We ran SevenNet-0 (machine-learned potential) on Cd3N2 (R-3c) (remark: without LO-TO splitting) and found that its highest zone-center phonon is 400 cm⁻¹.
We ran r2SCAN+rVV10 on Tl2SiSe3 (P-1) and found that its calculated band gap is 1.7 eV. In experiments on Tl2SiSe3 (phase not stated), the band gap is 2.1 eV.
When SnVS2Se2 (P-3m1, no. 164) is calculated with rVV10, the density is 4.828 g/cm³, the mean distance to the nearest neighbour is 2.578 Å, the lattice constant a is 3.619 Å, the lattice constant c is 11.88 Å and the mean distance from the V site to its 6 nearest neighbours is 2.564 Å.
We ran DD-RSH-CAM on ZnCN2 (R-3m, no. 166) and found that its calculated band gap is 4.6 eV. Experiment gives ZnCN2 (I-42d) a band gap of 4.32 eV (indirect gap).
We ran r²SCAN on GaVO4 (gallium vanadium oxide) (I-4, no. 82) (P = 2 GPa) (remark: without LO-TO splitting) and found that its highest zone-center phonon is 940 cm⁻¹.
When MgZn6Te7 (magnesium zinc telluride) (R3m, no. 160) is calculated with r²SCAN, the electron effective mass is 0.12 electron masses.
When ordered Ba0.5Sr0.5GeO3 (Fm-3m, no. 225) is calculated with GGA-PBEsol, the volume is 11 Å³ per atom.
When Co6ZnGaSn4 (P6/mmm) is calculated with PET-OMat-S (machine-learned potential), the shear modulus (Hill average) is 37.02 GPa, the Young's modulus (Hill average) is 100.3 GPa, the elastic constant C11 is 152.2 GPa, the elastic constant C12 is 119.7 GPa, the elastic constant C13 is 69.02 GPa and the elastic constant C33 is 210.8 GPa.
We ran SCAN on BaSnF6 (barium tin fluoride) (Fm-3m, no. 225) and found that its calculated band gap is 6.8 eV.
When In2GaAlAs3P (Cm) is calculated with MACE-MPA-0+D3(BJ) (machine-learned potential), the lowest optical phonon at the zone centre (negative if imaginary) is 52.16 cm⁻¹.
We ran r²SCAN on Ca8BaAsP5 (P1, no. 1) (remark: doubtful) and found that its electron effective mass is 0.77 electron masses.
We ran PET-OMAD-S (machine-learned potential) on AlCdSbS (R3m, no. 160) (remark: without LO-TO splitting) and found that its highest zone-center phonon is 406 cm⁻¹.